DFT results

ordered Ta0.6Nb0.4Ru [P4/mmm], -1% equibiaxial strain in (110) / GGA-PBEsol / a-axis lattice constant: 3.029 Å / unit-cell parameter c: 16.79 Å / calculated density: 13.30 g/cm3 / mean nearest-neighbour distance: 2.674 Å / minimum first-shell coordination distance d_min of Ru: 2.641 Å / maximum distance from Ru to its first-shell neighbors: 3.197 Å
Nb4FeP [P4/mcc] / GGA-PBE / a-axis lattice constant: 6.119 Å / unit-cell parameter c: 5.115 Å
Ru6Ge2Si [P-6], +1% biaxial strain in the (0001) plane / GGA-PBEsol / a-axis lattice constant: 6.198 Å / unit-cell parameter c: 3.783 Å / calculated density: 10.29 g/cm3 / mean nearest-neighbour distance: 2.422 Å / minimum first-shell coordination distance d_min of Ru: 2.337 Å / lattice strain Δd/d_0 of the (0001) planes: -0.909 %
AuGaO2 [P4mm] / PBE+D3(BJ) / a-axis lattice constant: 3.777 Å / unit-cell parameter c: 3.707 Å / calculated density: 9.377 g/cm3 / mean nearest-neighbour distance: 2.069 Å
HfNiGe2 [Pmc21], +1% equibiaxial strain in (001) / GGA-PBE / a-axis lattice constant: 3.159 Å / unit-cell parameter b: 6.807 Å / unit-cell parameter c: 6.222 Å / calculated density: 9.492 g/cm3 / mean nearest-neighbour distance: 2.509 Å / minimum first-shell coordination distance d_min of Ni: 2.408 Å
CsCdN3O6 [R3] / GGA-PBEsol / a-axis lattice constant: 7.714 Å / unit-cell parameter c: 9.368 Å / calculated density: 3.956 g/cm3 / mean nearest-neighbour distance: 1.532 Å; vs observed: a = 7.731 Å (295 K, X-ray powder diffraction)
In2PSb [P3m1] / GGA-PBEsol / a-axis lattice constant: 4.368 Å / unit-cell parameter c: 7.220 Å / calculated density: 5.322 g/cm3 / mean nearest-neighbour distance: 2.622 Å / minimum first-shell coordination distance d_min of In: 2.553 Å / maximum distance from In to its first-shell neighbors: 2.824 Å
PdTeSe [C2/m], +1.5% uniaxial deformation along [010] / GGA-PBE / a-axis lattice constant: 11.90 Å / unit-cell parameter b: 4.012 Å / unit-cell parameter c: 6.827 Å / calculated density: 7.574 g/cm3 / mean nearest-neighbour distance: 2.609 Å / minimum first-shell coordination distance d_min of Pd: 2.569 Å
SbTaCl8 [P2] / PBE+D3(BJ) / a-axis lattice constant: 6.250 Å / unit-cell parameter b: 7.450 Å / unit-cell parameter c: 6.582 Å / calculated density: 3.372 g/cm3 / mean nearest-neighbour distance: 2.368 Å / lattice parameter β (conventional cell): 109.6 degrees
Ga5AlN6 [R3] / GGA-PBE / a-axis lattice constant: 5.547 Å / unit-cell parameter c: 15.63 Å / calculated density: 5.497 g/cm3 / mean nearest-neighbour distance: 1.940 Å / minimum first-shell coordination distance d_min of Al: 1.907 Å / maximum distance from Al to its first-shell neighbors: 1.918 Å
TiAlN2 [P-4m2] / GGA-PBE / a-axis lattice constant: 3.194 Å / unit-cell parameter c: 4.518 Å / calculated density: 3.705 g/cm3 / mean nearest-neighbour distance: 1.943 Å
InGa2P3 [I-4m2] / r²SCAN / a-axis lattice constant: 3.952 Å / unit-cell parameter c: 16.90 Å / calculated density: 4.369 g/cm3 / mean nearest-neighbour distance: 2.402 Å / minimum first-shell coordination distance d_min of P: 2.376 Å / maximum distance from P to its first-shell neighbors: 2.524 Å
ordered In0.75Al0.25N [Pm], -3% equibiaxial strain in (001) / r²SCAN / a-axis lattice constant: 5.390 Å / unit-cell parameter b: 3.315 Å / unit-cell parameter c: 6.128 Å / calculated density: 6.483 g/cm3 / mean nearest-neighbour distance: 2.001 Å / minimum first-shell coordination distance d_min of N: 1.856 Å
HoMn2CSb [Cmcm] / GGA-PBE / a-axis lattice constant: 3.726 Å / unit-cell parameter b: 11.82 Å / unit-cell parameter c: 7.353 Å
FePtPdNi [Pmmm], -1.5% equibiaxial strain in (010) / GGA-PBEsol / a-axis lattice constant: 3.565 Å / unit-cell parameter b: 3.851 Å / unit-cell parameter c: 3.750 Å / calculated density: 13.42 g/cm3 / mean nearest-neighbour distance: 2.587 Å / minimum first-shell coordination distance d_min of Fe: 2.587 Å
MgZnCl4, sheet / GGA-PBEsol / a-axis lattice constant: 3.568 Å / unit-cell parameter b: 12.35 Å / mean nearest-neighbour distance: 2.460 Å / vertical distance between the top and bottom atoms: 2.767 Å
HfSeTe [P3m1] / PBE+D3(BJ) / a-axis lattice constant: 3.793 Å / unit-cell parameter c: 6.375 Å / calculated density: 8.052 g/cm3 / mean nearest-neighbour distance: 2.732 Å / minimum first-shell coordination distance d_min of Te: 2.880 Å / maximum distance from Te to its first-shell neighbors: 2.880 Å
Fe3Co2Ni7 [Pmmm], -1% equibiaxial strain in (001) / GGA-PBE / a-axis lattice constant: 3.476 Å / unit-cell parameter b: 3.558 Å / unit-cell parameter c: 10.65 Å / calculated density: 8.779 g/cm3 / mean nearest-neighbour distance: 2.477 Å / minimum first-shell coordination distance d_min of Fe: 2.464 Å
ErNi9Ge4 [I4/mcm] / GGA-PBE / a-axis lattice constant: 7.901 Å / unit-cell parameter c: 11.73 Å
K2RuCl3Br3 [R3m], +1% biaxial strain in the (0001) plane / GGA-PBE / a-axis lattice constant: 7.342 Å / unit-cell parameter c: 17.53 Å / calculated density: 3.199 g/cm3 / mean nearest-neighbour distance: 2.671 Å / minimum first-shell coordination distance d_min of K: 3.540 Å / maximum distance from K to its first-shell neighbors: 3.687 Å
ordered InSb0.5As0.5 [Cm], Cm ordered phase / GGA-PBEsol / a-axis lattice constant: 7.713 Å / unit-cell parameter b: 13.39 Å / unit-cell parameter c: 7.708 Å / calculated density: 5.650 g/cm3 / mean nearest-neighbour distance: 2.685 Å / lattice parameter β (conventional cell): 109.2 degrees
WO3 [P-421m], +0.5% uniaxial deformation along [110] / r²SCAN / a-axis lattice constant: 7.577 Å / unit-cell parameter c: 3.891 Å / calculated density: 6.893 g/cm3 / mean nearest-neighbour distance: 1.783 Å / minimum first-shell coordination distance d_min of W: 1.762 Å / maximum distance from W to its first-shell neighbors: 2.141 Å; vs observed: unstrained WO3 (P21/c): density 7.16 g/cm³
Al4P3As [P-4m2], +0.75% biaxial strain in the (001) plane / GGA-PBE / a-axis lattice constant: 3.964 Å / unit-cell parameter c: 11.03 Å / calculated density: 2.643 g/cm3 / mean nearest-neighbour distance: 2.407 Å / minimum first-shell coordination distance d_min of As: 2.460 Å / maximum distance from As to its first-shell neighbors: 2.460 Å
SrBaO2 [R-3m], at 4 GPa / GGA-PBE / a-axis lattice constant: 3.740 Å / unit-cell parameter c: 18.44 Å / calculated density: 5.731 g/cm3 / mean nearest-neighbour distance: 2.624 Å / average of the 6 shortest interatomic distances from the Ba site: 2.707 Å
In7P6As [R3m], -0.8% biaxial strain in the (0001) plane / GGA-PBEsol / a-axis lattice constant: 4.145 Å / unit-cell parameter c: 71.99 Å / calculated density: 4.951 g/cm3 / mean nearest-neighbour distance: 2.544 Å / minimum first-shell coordination distance d_min of P: 2.540 Å / maximum distance from P to its first-shell neighbors: 2.546 Å
Cd2TiSnO6 [R3], +0.8% equibiaxial strain in (0001) / r²SCAN / a-axis lattice constant: 5.431 Å / unit-cell parameter c: 14.84 Å / calculated density: 6.408 g/cm3 / mean nearest-neighbour distance: 2.035 Å / minimum first-shell coordination distance d_min of O: 1.924 Å / maximum distance from O to its first-shell neighbors: 2.407 Å
Ba2TiSnO6 [Fm-3m] / r²SCAN / a-axis lattice constant: 8.132 Å / calculated density: 6.635 g/cm3 / mean nearest-neighbour distance: 2.173 Å / minimum first-shell coordination distance d_min of Ba: 2.876 Å / maximum distance from Ba to its first-shell neighbors: 2.876 Å
Pb2InNbO6 [Amm2] / GGA-PBE / a-axis lattice constant: 8.151 Å / unit-cell parameter b: 6.019 Å / unit-cell parameter c: 6.165 Å / calculated density: 7.885 g/cm3 / mean nearest-neighbour distance: 2.049 Å
MgPbO2 [P4mm], at 3 GPa / GGA-PBEsol / a-axis lattice constant: 3.962 Å / unit-cell parameter c: 3.898 Å / calculated density: 7.153 g/cm3 / mean nearest-neighbour distance: 2.087 Å / average of the 4 shortest interatomic distances from the Mg site: 2.005 Å
Sr3O2S [P-3m1] / GGA-PBEsol / a-axis lattice constant: 3.810 Å / unit-cell parameter c: 9.454 Å / calculated density: 4.567 g/cm3 / mean nearest-neighbour distance: 2.668 Å
AlBNAs [P-6m2], -0.5% equibiaxial strain in (0001) / PBE+D3(BJ) / a-axis lattice constant: 3.240 Å / unit-cell parameter c: 6.625 Å / calculated density: 3.493 g/cm3 / mean nearest-neighbour distance: 1.871 Å / minimum first-shell coordination distance d_min of Al: 1.871 Å / maximum distance from Al to its first-shell neighbors: 1.871 Å
Ag4BN2Cl [P4/mmm] / GGA-PBEsol / a-axis lattice constant: 4.401 Å / unit-cell parameter c: 6.395 Å / calculated density: 6.781 g/cm3 / mean nearest-neighbour distance: 1.992 Å